Computed values

Calculations on the copper scandium sulfide CuScS2 (P3m1) with r2SCANh yield a computed bandgap energy of 1.76 eV. Experiment gives it a band gap of 2.05 eV (powder, diffuse reflection spectroscopy).
With DFT-HSE06, we obtain for Al2(BO3)F3 (R32) a computed bandgap energy of 6.98 eV.
With r2SCAN+rVV10, we obtain for the sodium boride NaB6 (Pm-3m) a computed bandgap energy of 0.00 eV.
Calculations on CaPb2TeO6 (P21/c) with DFT-r2SCAN yield a computed bandgap energy of 3.41 eV.